First-principles data

According to r²SCAN, NbO2 (space group I41/a) (-1.5% biaxial strain in the (001) plane) has a calculated direct gap E<sub>g</sub>,dir of 0.646 eV.
At the r²SCAN level, Pt3ZnO6 (space group Cmmm) (+1.5% uniaxial strain along [100]) shows a calculated direct gap E<sub>g</sub>,dir of 0.407 eV.
According to GGA-PBEsol, NaBiOTe (space group P4/nmm) has a calculated direct gap E<sub>g</sub>,dir of 0.631 eV.
According to GW (G0W0@PBE), InGaN<sub>2</sub> (space group No. 156) has a calculated direct gap E<sub>g</sub>,dir of 0.916 eV. When In0.5Ga0.5N (alloy, wurtzite, P63mc) is measured, the band gap is 1.75 eV (film, 295 K, optical absorption).
According to GGA-PBEsol, Ga2PAs (space group P3m1) has a calculated direct gap E<sub>g</sub>,dir of 0.750 eV. Experiment gives GaP0.5As0.5 (alloy, F-43m) a smallest direct gap of 2.04 eV (polycrystal, 1e+17 carriers per cm³, 300 K, electroreflectance).
According to WC, HfZr<sub>2</sub>SiO<sub>8</sub> (space group No. 38) (in the unit cell of HfZr<sub>2</sub>GeO<sub>8</sub>) has a calculated direct gap E<sub>g</sub>,dir of 3.508 eV.
At the HSE06@PBE level, W<sub>2</sub>Mo<sub>2</sub>S<sub>3</sub>Se<sub>5</sub> (space group No. 156) (-0.8% isotropic strain within the (0001) plane) shows a calculated direct gap E<sub>g</sub>,dir of 1.745 eV.
At the HSEsol level, potassium fluorotitanate (space group No. 164) (+4.5% [11-20]/[1-100] shear strain) shows a calculated direct gap E<sub>g</sub>,dir of 7.099 eV.
According to HSE06@PBE, Sn<sub>2</sub>S<sub>3</sub>Se (space group No. 8) has a calculated direct gap E<sub>g</sub>,dir of 1.447 eV.
According to GW (G0W0@PBE), HfNiSi (space group No. 216) (-0.75% isotropic strain within the (001) plane) has a calculated direct gap E<sub>g</sub>,dir of 1.929 eV.
According to HSE06@PBE, MgSnO2 (space group P4mm) (at 2 GPa) has a calculated direct gap E<sub>g</sub>,dir of 2.594 eV.
According to revTPSS, LiYSe<sub>2</sub> (space group No. 166) has a calculated direct gap E<sub>g</sub>,dir of 2.725 eV.
According to HSE, ZnHF (space group F-43m) has a calculated direct gap E<sub>g</sub>,dir of 3.504 eV.
According to HSE06@PBE, a sheet of Sn2GeZnO4 has a calculated direct gap E<sub>g</sub>,dir of 3.377 eV.
According to MS2, zirconium titanate (space group No. 65) (+0.5% isotropic strain within the (001) plane) has a calculated direct gap E<sub>g</sub>,dir of 2.667 eV. When unstrained ZrTiO4 (alloy, Pbcn) is measured, the band gap is 3.65 eV (diffuse reflectance at room temperature).
According to GW (G0W0@PBE), gallium nitride ((0001) plane strained biaxially by +4.5%, remaining dimensions unchanged) has a calculated direct gap E<sub>g</sub>,dir of 1.652 eV. Measurements on unstrained GaN (P63mc) find a band gap of 3.4 eV (bulk).
At the HSE06@PBE level, K<sub>3</sub>Au<sub>3</sub>Sb<sub>2</sub> (space group No. 166) (-1.5% uniaxial strain parallel to [0001]) shows a calculated direct gap E<sub>g</sub>,dir of 1.515 eV.
According to HSE06@PBE, NaCl-type silver chloride ((001) plane strained biaxially by +2%, remaining dimensions unchanged) has a calculated direct gap E<sub>g</sub>,dir of 4.560 eV. In the lab, unstrained AgCl (Fm-3m) shows a smallest direct gap of 5.15 eV.
At the HSE06+SOC level, InAlPAs (space group No. 25) (in the unit cell of InGaPAs) shows a calculated direct gap E<sub>g</sub>,dir of 1.872 eV.
At the HSE level, an isolated sheet of WPCl shows a calculated direct gap E<sub>g</sub>,dir of 1.611 eV.
At the PBE0 level, CdHgSe<sub>2</sub> (space group No. 115) shows a calculated direct gap E<sub>g</sub>,dir of 1.030 eV.
According to HSE06@PBE, Cs<sub>2</sub>PbSe<sub>3</sub> (space group No. 12) (3 GPa) has a calculated direct gap E<sub>g</sub>,dir of 0.881 eV.
According to PBE0@PBE, GaB<sub>3</sub>N<sub>2</sub>As<sub>2</sub> (space group No. 25) has a calculated direct gap E<sub>g</sub>,dir of 2.617 eV.
According to GW (G0W0@PBE), InAl<sub>2</sub>N<sub>3</sub> (space group No. 156) has a calculated direct gap E<sub>g</sub>,dir of 2.294 eV.